Simulation summary

Formula; Symmetry; System; Theory; Result; experiment
BaCu2GeS4; P3121; at 1 GPa; HSE06; computed minimum direct band gap 2.515 eV; BaCu2GeS4 (P3121) at ambient pressure: band gap = 2.47 eV (powder)
Ag2B2SeTe3; C2; +3% biaxial strain parallel to (001), zero out-of-plane strain; r²SCAN; computed minimum direct band gap 1.334 eV; -
CdMg2O3; P-6m2; -; M11; computed minimum direct band gap 8.321 eV; -
CdO; R3m; -; CAM-B3LYP; computed minimum direct band gap 3.937 eV; CdO (rocksalt, Fm-3m): smallest direct gap = 2.35 eV (direct optical gap)
CuC2N3 (copper(I) dicyanamide); Cmcm; -; HSE06+D3; computed minimum direct band gap 4.083 eV; -
Mg3O4Zn; C2/m; pressure: 6 GPa; HSEsol; computed minimum direct band gap 5.827 eV; -
HfNb2O7; Pa-3; -; PBEsol; computed minimum direct band gap 3.736 eV; -
Li2PbO3 (lithium metaplumbate); C2/c; -; CAM-B3LYP; computed minimum direct band gap 5.606 eV; -
Al3InP2Sb2; Cm; -2% equibiaxial strain in (001); RS-DDH; computed minimum direct band gap 1.559 eV; -
InNbO4 (indium niobate); P2/c; +1.5% shear deformation between [100] and [010]; CAM-B3LYP; "computed minimum direct band gap 8.182 eV; E_strain 0.497 meV per atom; stress in shear 0.882 GPa"; -
Br6Cs2HgSn; R-3; +2.4% equibiaxial strain in (0001); HSE06; "computed minimum direct band gap 1.771 eV; E_strain 4.186 meV per atom; avg. in-plane stress (+ = tension) 0.744 GPa"; -
rhombohedral barium titanium oxide; R3m; -; GLLB-SC; computed minimum direct band gap 4.474 eV; BaTiO3 (tetragonal, P4mm): smallest direct gap = 3.05 eV (single crystal, 298 K, from k^2 extrapolation, optical absorption edge)
SrSiN2; I-42d; on the lattice of SrGeN2; revM06; computed minimum direct band gap 6.020 eV; unstrained SrSiN2 (P21/c): band gap = 4.2 eV (powder, diffuse reflectance)
MgSe2Sn; P63mc; [1-100] axis strained uniaxially by -0.8%; r2SCAN+rVV10; computed minimum direct band gap 1.810 eV; -
Br6PdSr; R-3m; -; LDA; computed minimum direct band gap 0.224 eV; -
CdF6KY; P312; -; PBEsol; computed minimum direct band gap 5.169 eV; -